Relaxed structures from a DFT study of interstitial Mo in BP (F-43m)

They can include metastable forms and reference structures, such as a clean host or a free molecule. Learned potentials proposed many of the starting structures, and made any amorphous part.

A periodic cell (B64MoP64, charge +1, net moment 1 μB), relaxed in r2SCAN with forces of up to 0.28 eV/Å left:
129
Lattice="-9.0723 0 9.0723 0 9.0723 9.0723 -9.0723 9.0723 0" pbc="T T T"
B -4.523 4.506 0.024
B -6.832 6.815 0.022
B -2.259 0.011 2.25
B -2.273 4.529 2.264
B -4.541 6.798 2.268
B -6.81 9.068 2.265
P -3.406 3.399 3.398
P -5.674 5.665 3.401
P -7.939 7.933 3.398
P -10.203 10.209 3.396
B -4.498 0.052 4.492
B -2.268 2.268 4.527
B -4.538 4.532 4.532
B -0.031 4.504 4.518
B -11.284 6.848 4.49
B -6.807 6.801 4.532
B -2.273 6.797 4.535
B -9.07 9.073 4.527
B -4.542 9.066 4.535
B -6.833 11.311 4.522
P -5.672 3.401 5.666
P -7.937 5.666 5.666
P -3.407 5.665 5.668
P -5.674 7.932 5.668
P -10.188 7.952 5.661
P -12.461 10.221 5.662
P -7.955 10.188 5.669
P -10.224 12.455 5.669
B -6.827 0.037 6.822
B -4.538 2.268 6.798
B -11.305 4.512 6.815
B -6.806 4.533 6.8
B -2.274 4.532 6.8
B -9.071 6.801 6.797
B -4.538 6.801 6.8
B -0.028 6.813 6.826
B -13.51 6.92 6.789
B -11.339 9.072 6.792
B -6.808 9.066 6.8
B -2.272 9.069 6.803
B -9.1 11.313 6.803
B -4.528 11.313 6.824
B -6.925 13.487 6.927
P -7.939 3.4 7.932
P -10.196 5.665 7.939
P -5.672 5.667 7.931
P -7.941 7.933 7.934
P -3.406 7.934 7.933
P -14.746 10.216 7.943
P -10.221 10.19 7.941
P -5.677 10.191 7.946
P -12.477 12.47 7.935
P -10.222 14.735 7.947
P -12.448 7.958 7.974
P -8.013 12.404 8.006
B -6.808 2.266 9.066
B -9.073 4.531 9.065
B -4.538 4.534 9.064
B -11.334 6.786 9.079
B -6.804 6.801 9.064
B -2.266 6.805 9.063
B -13.623 9.076 9.078
B -9.077 9.06 9.071
B -4.535 9.075 9.062
B -11.35 11.333 9.072
B -6.811 11.312 9.094
B -9.102 13.602 9.095
P -10.208 3.401 10.2
P -12.475 5.663 10.212
P -7.947 5.663 10.188
P -14.747 7.936 10.212
P -10.21 7.929 10.207
P -5.668 7.952 10.181
P -17.01 10.205 10.202
P -12.481 10.199 10.208
P -7.947 10.188 10.216
P -3.403 10.21 10.195
P -14.746 12.46 10.187
P -10.222 12.464 10.216
P -5.677 12.458 10.214
P -12.462 14.744 10.182
P -7.953 14.735 10.214
P -10.203 17.009 10.196
B -9.073 2.268 11.332
B -6.824 4.51 11.297
B -9.083 6.784 11.33
B -4.498 6.847 11.277
B -11.346 9.063 11.341
B -6.799 9.069 11.335
B -13.624 11.326 11.331
B -9.078 11.333 11.345
B -4.536 11.341 11.332
B -11.34 13.613 11.332
B -6.807 13.605 11.339
B -9.07 15.876 11.331
P -14.71 14.747 12.28
P -7.974 7.95 12.448
P -12.455 12.432 12.447
P -10.22 5.661 12.468
P -12.479 7.932 12.475
P -14.749 10.193 12.47
P -10.211 10.197 12.476
P -5.668 10.221 12.454
P -17.011 12.47 12.468
P -7.94 12.47 12.472
P -10.189 14.744 12.454
P -12.458 17.027 12.45
B -6.792 6.91 13.511
B -13.468 13.666 13.462
B -9.082 9.073 13.617
B -11.337 11.326 13.615
B -6.804 11.339 13.605
B -9.071 13.607 13.604
P -10.218 7.936 14.742
P -12.476 10.194 14.741
P -7.949 10.216 14.741
P -10.195 12.461 14.738
Mo -14.729 14.744 14.738
P -12.29 14.751 14.702
P -14.726 17.192 14.726
P -14.833 12.336 14.825
P -17.151 14.666 14.806
B -9.073 11.339 15.873
P -10.208 10.205 17.004
P -12.475 12.471 17.003
P -17.014 17.01 17.007
P -14.813 14.668 17.145
B -9.073 9.074 18.138
B -11.34 11.341 18.137

A periodic cell (B27MoP27, charge +2), relaxed in HSE06 with forces of up to 0.22 eV/Å left:
55
Lattice="-6.8043 0 6.8043 0 6.8043 6.8043 -6.8043 6.8043 0" pbc="T T T"
B -2.272 2.254 0.017
B -0.068 2.222 2.228
B -4.605 6.754 2.227
B -2.264 0.013 2.265
B -4.552 2.274 2.282
B -2.292 4.534 2.274
B -6.814 4.559 2.265
P -3.422 3.405 3.405
P -5.698 5.67 3.408
P -7.958 7.936 3.409
B -2.292 2.27 4.542
B -4.557 4.534 4.542
B -6.802 6.828 4.544
B -4.684 8.944 4.475
B -4.566 0.01 4.559
B -6.815 2.259 4.561
B -0.046 4.548 4.555
B -2.278 6.777 4.554
B -8.951 4.672 4.663
P -5.694 3.404 5.666
P -3.423 5.668 5.667
P -10.227 7.937 5.665
P -5.693 7.942 5.734
P -7.962 10.206 5.667
P -7.877 5.757 5.763
B -4.6 2.226 6.761
B -6.804 4.531 6.832
B -2.276 4.549 6.78
B -9.102 6.827 6.832
B -4.529 6.801 6.825
B -0.036 6.789 6.795
B -6.831 9.102 6.828
B -4.571 11.353 6.819
P -10.253 10.186 7.746
P -7.962 3.404 7.936
P -10.227 5.666 7.936
P -5.694 5.697 7.941
P -12.516 7.916 7.912
P -7.938 7.935 7.941
P -7.967 12.466 7.936
P -3.42 7.946 7.952
P -5.684 10.21 7.952
B -4.671 4.438 8.946
B -9.197 8.956 8.95
B -6.824 6.808 9.105
P -7.964 5.665 10.208
P -10.279 7.754 10.191
P -5.685 7.946 10.209
P -12.675 10.16 10.191
Mo -10.2 10.228 10.209
P -7.825 10.328 10.319
P -10.105 12.61 10.316
P -7.967 7.936 12.464
P -12.496 12.467 12.464
P -10.131 10.299 12.6

A periodic cell (B27MoP27, charge +1, net moment 1 μB), relaxed in HSE06 with forces of up to 0.32 eV/Å left:
55
Lattice="-6.8043 0 6.8043 0 6.8043 6.8043 -6.8043 6.8043 0" pbc="T T T"
B -2.268 2.267 0.026
B -4.561 4.554 0.025
B -2.253 0.027 2.272
B -0.049 2.241 2.252
B -4.545 2.281 2.291
B -2.283 4.542 2.286
B -6.789 4.581 2.27
B -4.577 6.782 2.251
P -3.413 3.413 3.416
P -5.681 5.689 3.415
P -7.948 7.941 3.417
B -4.559 0.029 4.569
B -6.795 2.268 4.57
B -2.28 2.279 4.554
B -4.544 4.549 4.554
B -0.032 4.55 4.564
B -8.982 4.656 4.625
B -6.803 6.826 4.563
B -2.276 6.795 4.564
B -4.687 8.938 4.553
P -5.679 3.414 5.681
P -7.897 5.722 5.738
P -3.412 5.685 5.681
P -10.216 7.947 5.679
P -7.949 10.217 5.683
P -5.713 7.932 5.757
B -4.565 2.255 6.789
B -6.803 4.535 6.84
B -2.257 4.575 6.785
B -9.095 6.822 6.835
B -4.533 6.808 6.844
B -0.013 6.813 6.807
B -6.829 9.097 6.849
P -10.212 10.223 7.773
P -7.955 3.406 7.947
P -10.222 5.674 7.946
P -12.491 7.942 7.934
P -7.946 12.49 7.94
P -5.693 5.694 7.952
P -7.939 7.931 7.951
P -3.408 7.951 7.957
P -5.679 10.223 7.957
B -4.596 4.553 9
B -9.01 9.101 8.985
B -6.816 6.813 9.115
P -7.957 5.676 10.221
P -5.677 7.952 10.223
P -12.644 10.147 10.23
Mo -10.216 10.199 10.183
P -7.805 10.266 10.24
P -10.318 7.792 10.267
P -10.156 12.618 10.265
P -7.957 7.951 12.472
P -12.485 12.476 12.472
P -10.173 10.259 12.591

A periodic cell (B27MoP27), relaxed in HSE06 with forces of up to 0.12 eV/Å left:
55
Lattice="-6.8043 0 6.8043 0 6.8043 6.8043 -6.8043 6.8043 0" pbc="T T T"
B -2.273 2.267 0.029
B -4.566 4.549 0.028
B -0.052 2.25 2.239
B -4.569 6.775 2.236
B -2.256 0.03 2.281
B -4.548 2.28 2.294
B -2.285 4.54 2.277
B -6.792 4.581 2.28
P -3.412 3.414 3.415
P -5.676 5.695 3.409
P -7.941 7.947 3.412
B -4.735 8.895 4.512
B -4.563 0.037 4.576
B -6.79 2.266 4.571
B -2.276 2.281 4.553
B -0.026 4.539 4.56
B -4.543 4.552 4.554
B -6.787 6.84 4.561
B -2.288 6.8 4.56
B -9.034 4.641 4.679
P -5.672 3.412 5.683
P -7.89 5.726 5.692
P -3.409 5.686 5.684
P -10.215 7.953 5.684
P -7.947 10.22 5.686
P -5.708 7.938 5.764
B -4.547 2.272 6.808
B -6.808 4.539 6.824
B -2.256 4.577 6.79
B -9.088 6.81 6.817
B -0.016 6.816 6.805
B -4.54 6.802 6.852
B -6.835 9.088 6.856
P -10.188 10.232 7.815
P -7.957 3.404 7.934
P -10.226 5.669 7.932
P -12.486 7.946 7.931
P -7.95 7.921 7.95
P -7.945 12.493 7.945
P -5.695 5.677 7.956
P -3.41 7.949 7.957
P -5.687 10.222 7.957
B -4.539 4.623 9.035
B -8.944 9.139 8.989
B -6.82 6.805 9.113
P -7.961 5.672 10.221
P -5.681 7.948 10.229
P -12.638 10.123 10.228
Mo -10.234 10.166 10.223
P -7.805 10.212 10.196
P -10.213 12.621 10.227
P -10.344 7.792 10.264
P -7.963 7.954 12.472
P -12.486 12.474 12.475
P -10.128 10.31 12.608

A periodic cell (B27MoP27, charge -1, net moment 1 μB), relaxed in HSE06 with forces of up to 0.31 eV/Å left:
55
Lattice="-6.8043 0 6.8043 0 6.8043 6.8043 -6.8043 6.8043 0" pbc="T T T"
B -2.281 2.273 0.021
B -4.556 4.54 0.017
B -0.055 2.254 2.235
B -4.57 6.767 2.232
B -4.548 2.277 2.297
B -2.289 4.536 2.276
B -6.785 4.582 2.289
B -9.052 6.843 2.289
P -3.415 3.411 3.418
P -5.673 5.699 3.416
P -7.931 7.953 3.419
B -4.794 8.841 4.498
B -4.553 0.027 4.568
B -6.799 2.273 4.565
B -2.273 2.282 4.556
B -0.027 4.526 4.551
B -4.543 4.553 4.557
B -6.785 6.843 4.572
B -2.304 6.8 4.553
B -8.991 4.657 4.666
P -5.679 3.417 5.684
P -7.891 5.735 5.694
P -3.412 5.686 5.689
P -10.211 7.949 5.683
P -7.945 10.218 5.69
P -5.71 7.928 5.785
B -4.546 2.276 6.807
B -6.814 4.544 6.831
B -2.256 4.576 6.797
B -9.083 6.812 6.829
B -4.549 6.793 6.862
B -6.839 9.079 6.863
P -10.192 10.231 7.824
P -7.961 3.402 7.93
P -10.227 5.665 7.927
P -12.487 7.946 7.928
P -7.941 12.495 7.948
P -5.693 5.669 7.965
P -7.957 7.933 7.962
P -3.411 7.948 7.956
P -5.684 10.219 7.956
B -4.471 4.692 9.018
B -8.907 9.195 8.969
B -6.824 6.805 9.112
P -7.967 5.668 10.219
P -5.683 7.946 10.229
P -12.633 10.086 10.241
Mo -10.269 10.135 10.24
P -7.825 10.239 10.211
P -10.198 12.604 10.216
P -10.377 7.792 10.266
P -7.971 7.954 12.463
P -12.483 12.464 12.463
P -10.107 10.324 12.579
B -6.819 6.814 13.601

A periodic cell (B27MoP27, charge +4, net moment 2 μB), relaxed in HSE06 with forces of up to 0.24 eV/Å left:
55
Lattice="-6.8043 0 6.8043 0 6.8043 6.8043 -6.8043 6.8043 0" pbc="T T T"
B -2.243 2.241 0.022
B -4.561 4.559 0.022
B -6.804 6.802 0.012
B -2.24 0.029 2.244
B -0.032 2.238 2.243
B -6.772 4.562 2.243
B -4.564 6.771 2.244
B -4.533 2.27 2.276
B -2.271 4.53 2.276
P -3.402 3.4 3.4
P -5.663 5.66 3.409
P -7.945 7.945 3.408
B -2.275 2.274 4.536
B -4.529 4.527 4.536
B -6.804 6.802 4.506
B -4.566 0.026 4.569
B -6.777 2.237 4.57
B -8.968 4.633 4.564
B -0.027 4.563 4.57
B -2.238 6.774 4.57
B -4.64 8.972 4.562
P -5.663 3.404 5.663
P -7.894 5.713 5.735
P -3.406 5.66 5.662
P -10.202 7.945 5.662
P -5.714 7.893 5.734
P -7.945 10.201 5.663
B -4.564 2.239 6.78
B -6.798 4.507 6.81
B -2.24 4.561 6.781
B -9.098 6.81 6.811
B -4.51 6.795 6.81
B -6.811 9.098 6.81
P -10.206 10.204 7.761
P -7.946 3.408 7.946
P -10.198 5.661 7.947
P -5.701 5.701 7.91
P -12.478 7.933 7.936
P -7.907 7.904 7.91
P -3.411 7.944 7.947
P -5.663 10.196 7.946
P -7.935 12.476 7.936
B -4.586 4.57 8.975
B -9.024 9.033 8.975
B -6.804 6.802 9.096
P -7.943 5.662 10.201
P -10.231 7.759 10.23
P -5.665 7.943 10.201
P -12.649 10.183 10.225
Mo -10.206 10.205 10.238
P -7.764 10.227 10.226
P -10.18 12.65 10.231
P -7.931 7.929 12.479
P -12.482 12.48 12.479
P -10.206 10.205 12.65

A periodic cell (B27MoP27, charge -2, net moment 2 μB), relaxed in HSE06 with forces of up to 0.13 eV/Å left:
55
Lattice="-6.8043 0 6.8043 0 6.8043 6.8043 -6.8043 6.8043 0" pbc="T T T"
B -2.264 2.263 0.02
B -4.54 4.538 0.02
B -6.805 6.802 0.004
B -2.26 0.015 2.267
B -4.536 2.265 2.273
B -0.014 2.26 2.269
B -6.79 4.541 2.268
B -2.267 4.535 2.274
B -4.545 6.786 2.267
P -3.402 3.4 3.402
P -5.678 5.675 3.401
P -7.931 7.93 3.401
B -4.538 0.012 4.547
B -6.792 2.265 4.546
B -4.539 4.537 4.543
B -0.012 4.536 4.546
B -6.804 6.802 4.549
B -2.266 6.789 4.547
B -9.07 9.067 4.543
B -8.997 4.623 4.66
B -4.612 8.988 4.664
P -5.675 3.4 5.673
P -7.92 5.685 5.681
P -3.402 5.673 5.672
P -10.206 7.932 5.673
P -5.688 7.919 5.68
P -7.933 10.204 5.673
B -4.543 2.26 6.794
B -6.805 4.543 6.814
B -2.262 4.54 6.794
B -9.06 6.802 6.812
B -4.547 6.803 6.811
B -6.803 9.061 6.814
P -10.206 10.203 7.832
P -7.933 3.4 7.93
P -10.207 5.673 7.929
P -5.681 5.677 7.92
P -12.471 7.941 7.938
P -7.926 7.928 7.92
P -3.401 7.932 7.929
P -5.675 10.205 7.929
P -7.943 12.468 7.938
B -4.611 4.62 9.007
B -9.004 8.978 9.004
B -6.803 6.803 9.068
P -7.935 5.671 10.209
P -10.209 7.833 10.19
P -5.672 7.934 10.209
P -12.573 10.201 10.194
Mo -10.206 10.205 10.207
P -7.839 10.21 10.195
P -10.2 12.575 10.194
P -7.946 7.946 12.463
P -12.466 12.464 12.463
P -10.208 10.204 12.578

A periodic cell (B27MoP27, charge -4), relaxed in HSE06 with forces of up to 0.14 eV/Å left:
55
Lattice="-6.8043 0 6.8043 0 6.8043 6.8043 -6.8043 6.8043 0" pbc="T T T"
B -2.265 2.268 0.026
B -4.535 4.529 0.025
B -6.802 6.801 0.015
B -2.281 0.011 2.276
B -0.006 2.277 2.274
B -6.799 4.527 2.275
B -2.264 4.538 2.276
B -4.525 6.791 2.277
P -3.403 3.4 3.394
P -5.678 5.675 3.406
P -7.931 7.932 3.403
B -4.547 0.017 4.543
B -6.801 2.269 4.544
B -4.535 4.54 4.544
B -6.806 6.804 4.547
B -2.252 6.782 4.542
B -9.073 9.066 4.543
B -6.808 11.334 4.545
B -9.048 4.63 4.721
B -4.524 8.943 4.733
P -5.675 3.407 5.674
P -7.933 5.674 5.661
P -3.408 5.678 5.669
P -10.2 7.929 5.67
P -5.679 7.934 5.661
P -7.935 10.198 5.675
B -4.532 2.266 6.799
B -2.275 4.536 6.799
B -6.808 4.555 6.807
B -9.048 6.797 6.8
B -4.563 6.811 6.798
B -6.803 9.05 6.81
P -7.925 3.414 7.923
P -10.192 5.675 7.92
P -5.688 5.684 7.892
P -12.46 7.947 7.947
P -7.925 7.926 7.9
P -3.417 7.93 7.917
P -10.208 10.205 7.854
P -5.683 10.192 7.925
P -7.954 12.463 7.947
B -4.651 4.68 9.021
B -6.805 6.804 9.039
B -8.963 8.933 9.03
B -4.54 9.066 9.079
P -7.926 5.669 10.199
P -10.18 7.849 10.2
P -5.681 7.936 10.2
Mo -10.218 10.205 10.2
P -7.867 10.168 10.172
P -12.55 10.256 10.157
P -10.237 12.557 10.192
P -7.946 7.947 12.466
P -12.464 12.458 12.464
P -10.202 10.2 12.577

A periodic cell (B27MoP27, charge -3, net moment 1 μB), relaxed in HSE06:
55
Lattice="-6.8043 0 6.8043 0 6.8043 6.8043 -6.8043 6.8043 0" pbc="T T T"
B -2.267 2.266 0.021
B -4.537 4.535 0.02
B -6.804 6.803 0.017
B -2.273 0.013 2.27
B -0.013 2.271 2.271
B -6.792 4.529 2.271
B -4.531 6.788 2.27
P -3.402 3.401 3.388
P -5.673 5.672 3.4
P -7.935 7.933 3.401
B -4.544 0.016 4.548
B -4.534 4.533 4.542
B -6.804 6.802 4.542
B -2.26 6.785 4.548
B -9.075 9.071 4.542
B -6.788 2.258 4.551
B -0.016 4.543 4.552
B -9.014 4.597 4.707
B -4.596 9.01 4.708
P -5.671 3.406 5.674
P -7.927 5.68 5.665
P -3.407 5.669 5.673
P -10.201 7.935 5.673
P -5.681 7.925 5.665
P -7.938 10.199 5.673
B -4.534 2.268 6.797
B -6.81 4.548 6.803
B -2.27 4.532 6.796
B -9.056 6.799 6.803
B -4.552 6.806 6.802
B -6.798 9.058 6.802
P -7.934 3.409 7.922
P -10.198 5.673 7.92
P -5.685 5.68 7.897
P -12.462 7.948 7.944
P -7.921 7.925 7.896
P -3.411 7.932 7.92
P -10.205 10.204 7.853
P -5.674 10.196 7.922
P -7.951 12.461 7.944
B -4.653 4.665 9.046
B -6.804 6.802 9.042
B -8.957 8.94 9.043
B -9.067 4.542 9.077
B -4.541 9.064 9.077
P -7.931 5.674 10.203
P -10.172 7.839 10.182
P -5.678 7.93 10.202
P -12.572 10.234 10.191
Mo -10.206 10.204 10.2
P -7.841 10.175 10.19
P -10.24 12.571 10.183
P -7.946 7.943 12.467
P -12.467 12.467 12.467
P -10.206 10.205 12.576

A periodic cell (B27MoP27, charge +3, net moment 1 μB), relaxed in HSE06:
55
Lattice="-6.8043 0 6.8043 0 6.8043 6.8043 -6.8043 6.8043 0" pbc="T T T"
B -2.252 2.254 0.011
B -4.552 4.547 0.011
B -6.804 6.802 0.007
B -2.245 0.024 2.243
B -0.03 2.241 2.242
B -6.774 4.559 2.242
B -4.559 6.776 2.243
B -4.534 2.269 2.274
B -2.27 4.532 2.274
P -3.402 3.4 3.4
P -5.665 5.664 3.407
P -7.943 7.941 3.407
B -2.274 2.272 4.537
B -4.53 4.528 4.537
B -6.804 6.803 4.517
B -4.556 0.02 4.568
B -6.781 2.246 4.57
B -0.023 4.554 4.57
B -8.946 4.654 4.554
B -2.248 6.781 4.568
B -4.662 8.951 4.553
P -5.664 3.402 5.667
P -7.892 5.715 5.743
P -3.403 5.661 5.666
P -10.205 7.944 5.666
P -5.716 7.891 5.743
P -7.944 10.203 5.667
B -4.564 2.238 6.776
B -6.791 4.513 6.818
B -2.24 4.563 6.776
B -9.095 6.816 6.818
B -4.514 6.789 6.817
B -6.817 9.092 6.818
P -10.206 10.205 7.742
P -7.945 3.407 7.942
P -10.201 5.659 7.942
P -5.693 5.696 7.932
P -12.48 7.932 7.933
P -7.915 7.91 7.932
P -3.408 7.945 7.942
P -5.663 10.198 7.942
P -7.933 12.477 7.933
B -4.563 4.536 8.949
B -9.047 9.067 8.949
B -6.804 6.803 9.105
P -7.945 5.661 10.209
P -5.664 7.944 10.209
Mo -10.206 10.205 10.205
P -10.266 7.768 10.257
P -12.644 10.152 10.25
P -7.769 10.258 10.251
P -10.146 12.641 10.258
P -7.935 7.933 12.477
P -12.478 12.476 12.477
P -10.206 10.205 12.599

A periodic cell (B27MoP27, charge +2), relaxed in DD-RSH-CAM with forces of up to 0.14 eV/Å left:
55
Lattice="-6.8043 0 6.8043 0 6.8043 6.8043 -6.8043 6.8043 0" pbc="T T T"
B -0.067 2.223 2.229
B -4.604 6.755 2.228
B -2.264 0.013 2.265
B -4.552 2.273 2.282
B -2.292 4.534 2.274
B -6.814 4.558 2.264
P -3.422 3.405 3.404
P -5.697 5.67 3.408
P -7.959 7.936 3.409
B -2.293 2.271 4.542
B -4.557 4.534 4.542
B -6.803 6.827 4.543
B -4.684 8.944 4.477
B -4.566 0.011 4.559
B -6.814 2.259 4.561
B -0.045 4.549 4.556
B -2.276 6.777 4.555
B -8.953 4.669 4.659
P -5.694 3.404 5.665
P -3.423 5.667 5.666
P -10.227 7.938 5.664
P -5.693 7.941 5.735
P -7.962 10.207 5.666
P -7.878 5.755 5.761
B -4.599 2.228 6.763
B -6.805 4.53 6.83
B -2.275 4.55 6.781
B -9.103 6.826 6.831
B -4.529 6.799 6.825
B -0.035 6.79 6.797
B -6.833 9.102 6.828
B -2.272 9.058 6.821
B -4.572 11.353 6.819
P -10.25 10.188 7.748
P -7.962 3.404 7.937
P -10.227 5.666 7.936
P -5.695 5.696 7.941
P -12.515 7.918 7.913
P -7.94 7.934 7.941
P -7.966 12.467 7.936
P -3.421 7.946 7.951
P -5.685 10.209 7.952
B -4.67 4.439 8.946
B -9.195 8.957 8.95
B -6.824 6.808 9.105
P -7.964 5.665 10.208
P -10.277 7.756 10.194
P -5.685 7.946 10.209
P -12.673 10.161 10.193
Mo -10.202 10.226 10.208
P -7.825 10.324 10.316
P -10.108 12.611 10.313
P -7.966 7.936 12.464
P -12.496 12.468 12.465
P -10.133 10.297 12.601

A periodic cell (B27MoP27, charge +1, net moment 1 μB), relaxed in DD-RSH-CAM with forces of up to 0.34 eV/Å left:
55
Lattice="-6.8043 0 6.8043 0 6.8043 6.8043 -6.8043 6.8043 0" pbc="T T T"
B -0.013 0.009 0.004
B -2.268 2.266 0.027
B -4.562 4.554 0.025
B -2.254 0.027 2.272
B -0.048 2.242 2.252
B -4.545 2.281 2.291
B -2.283 4.542 2.286
B -6.79 4.581 2.271
B -4.576 6.783 2.251
P -3.413 3.413 3.416
P -5.681 5.689 3.415
P -7.948 7.941 3.416
B -4.56 0.029 4.569
B -6.795 2.267 4.571
B -2.28 2.279 4.554
B -4.544 4.549 4.554
B -0.032 4.551 4.565
B -8.983 4.655 4.624
B -6.803 6.826 4.562
B -2.275 6.795 4.564
B -4.685 8.94 4.554
P -5.679 3.413 5.68
P -7.898 5.722 5.737
P -3.411 5.685 5.681
P -10.217 7.948 5.679
P -7.949 10.217 5.682
P -5.713 7.933 5.756
B -4.565 2.256 6.79
B -6.803 4.535 6.839
B -2.257 4.575 6.786
B -9.095 6.821 6.835
B -4.533 6.808 6.844
B -6.829 9.098 6.849
P -10.212 10.223 7.774
P -7.954 3.406 7.947
P -10.222 5.674 7.946
P -12.491 7.942 7.934
P -7.946 12.49 7.94
P -5.693 5.694 7.952
P -7.94 7.931 7.951
P -3.408 7.951 7.957
P -5.679 10.222 7.957
B -4.596 4.554 8.999
B -9.011 9.099 8.985
B -6.816 6.813 9.115
P -7.956 5.676 10.22
P -5.678 7.952 10.223
P -12.642 10.149 10.229
Mo -10.216 10.2 10.182
P -7.806 10.264 10.24
P -10.315 7.793 10.266
P -10.158 12.618 10.264
P -7.957 7.951 12.473
P -12.485 12.477 12.473
P -10.174 10.258 12.592

A periodic cell (B27MoP27), relaxed in DD-RSH-CAM with forces of up to 0.14 eV/Å left:
55
Lattice="-6.8043 0 6.8043 0 6.8043 6.8043 -6.8043 6.8043 0" pbc="T T T"
B -2.273 2.266 0.03
B -4.567 4.548 0.029
B -0.051 2.251 2.239
B -4.567 6.776 2.237
B -2.256 0.029 2.282
B -4.549 2.279 2.294
B -2.285 4.54 2.278
B -6.793 4.581 2.282
P -3.412 3.414 3.415
P -5.675 5.695 3.409
P -7.941 7.948 3.412
B -4.732 8.899 4.514
B -4.564 0.037 4.577
B -6.79 2.265 4.572
B -2.276 2.281 4.554
B -0.026 4.54 4.561
B -4.543 4.552 4.554
B -6.786 6.841 4.561
B -2.287 6.8 4.561
B -9.034 4.641 4.678
P -5.672 3.412 5.683
P -7.89 5.725 5.69
P -3.409 5.686 5.684
P -10.215 7.953 5.683
P -7.947 10.22 5.686
P -5.707 7.939 5.763
B -4.547 2.271 6.808
B -6.808 4.539 6.823
B -2.256 4.577 6.792
B -9.089 6.809 6.816
B -0.016 6.816 6.807
B -4.539 6.802 6.852
B -6.836 9.088 6.856
P -10.189 10.232 7.815
P -7.957 3.404 7.933
P -10.226 5.668 7.931
P -12.486 7.946 7.931
P -7.952 7.921 7.949
P -7.945 12.492 7.945
P -5.695 5.676 7.955
P -3.41 7.948 7.957
P -5.688 10.221 7.958
B -4.54 4.624 9.033
B -8.946 9.137 8.988
B -6.82 6.805 9.113
P -7.96 5.672 10.221
P -5.681 7.947 10.229
P -12.636 10.126 10.227
Mo -10.233 10.168 10.22
P -7.807 10.211 10.197
P -10.214 12.62 10.226
P -10.341 7.793 10.263
P -7.962 7.954 12.473
P -12.486 12.475 12.475
P -10.129 10.309 12.609

A periodic cell (B27MoP27, charge -1, net moment 1 μB), relaxed in DD-RSH-CAM with forces of up to 0.31 eV/Å left:
55
Lattice="-6.8043 0 6.8043 0 6.8043 6.8043 -6.8043 6.8043 0" pbc="T T T"
B -2.282 2.271 0.022
B -4.558 4.539 0.018
B -0.054 2.255 2.236
B -4.568 6.768 2.232
B -4.549 2.276 2.298
B -2.289 4.536 2.276
B -6.785 4.582 2.29
B -9.052 6.843 2.289
P -3.416 3.41 3.418
P -5.672 5.699 3.416
P -7.931 7.954 3.419
B -4.789 8.845 4.499
B -4.554 0.027 4.569
B -6.799 2.272 4.567
B -2.273 2.282 4.556
B -0.027 4.527 4.553
B -4.543 4.553 4.557
B -6.784 6.843 4.571
B -2.302 6.8 4.554
B -8.993 4.656 4.665
P -5.678 3.416 5.684
P -7.891 5.735 5.691
P -3.412 5.686 5.689
P -10.211 7.949 5.683
P -7.946 10.218 5.69
P -5.708 7.931 5.783
B -4.546 2.276 6.808
B -6.815 4.543 6.83
B -2.256 4.576 6.797
B -9.084 6.811 6.828
B -4.55 6.793 6.862
B -6.84 9.079 6.863
P -10.193 10.231 7.824
P -7.962 3.402 7.929
P -10.227 5.663 7.926
P -12.487 7.947 7.929
P -7.941 12.495 7.949
P -5.694 5.668 7.964
P -7.958 7.932 7.961
P -3.413 7.946 7.956
P -5.685 10.217 7.957
B -4.473 4.692 9.017
B -8.908 9.193 8.969
B -6.825 6.804 9.112
P -7.967 5.668 10.217
P -5.683 7.945 10.229
P -12.631 10.092 10.24
Mo -10.266 10.14 10.238
P -7.825 10.237 10.212
P -10.2 12.605 10.216
P -10.372 7.794 10.265
P -7.97 7.954 12.464
P -12.483 12.465 12.464
P -10.109 10.322 12.58
B -6.818 6.814 13.603

A periodic cell (B27MoP27, charge +4), relaxed in DD-RSH-CAM with forces of up to 0.19 eV/Å left:
55
Lattice="-6.8043 0 6.8043 0 6.8043 6.8043 -6.8043 6.8043 0" pbc="T T T"
B -2.243 2.241 0.022
B -4.561 4.559 0.022
B -6.804 6.802 0.014
B -2.241 0.029 2.245
B -0.032 2.239 2.243
B -6.773 4.561 2.243
B -4.563 6.772 2.245
B -4.533 2.27 2.275
B -2.271 4.531 2.275
P -3.402 3.4 3.4
P -5.663 5.66 3.408
P -7.946 7.945 3.408
B -2.275 2.274 4.535
B -4.529 4.526 4.536
B -6.804 6.802 4.504
B -4.566 0.026 4.57
B -6.778 2.237 4.57
B -8.969 4.632 4.564
B -0.026 4.563 4.571
B -2.238 6.775 4.57
B -4.64 8.972 4.563
P -5.663 3.404 5.662
P -7.894 5.712 5.734
P -3.406 5.66 5.663
P -10.202 7.945 5.663
P -5.713 7.893 5.734
P -7.945 10.201 5.662
B -4.564 2.24 6.781
B -6.797 4.507 6.809
B -2.241 4.56 6.782
B -9.099 6.81 6.81
B -4.51 6.795 6.81
B -6.811 9.098 6.809
P -10.206 10.204 7.764
P -7.945 3.409 7.946
P -10.198 5.661 7.947
P -5.702 5.701 7.91
P -12.477 7.934 7.937
P -7.906 7.904 7.91
P -3.411 7.944 7.947
P -5.663 10.196 7.946
P -7.935 12.476 7.937
B -4.587 4.571 8.973
B -9.023 9.032 8.974
B -6.804 6.802 9.097
P -7.943 5.662 10.202
P -10.23 7.761 10.229
P -5.665 7.943 10.202
P -12.647 10.184 10.225
Mo -10.206 10.205 10.237
P -7.766 10.225 10.225
P -10.182 12.648 10.23
P -7.931 7.928 12.48
P -12.482 12.481 12.48
P -10.206 10.205 12.65
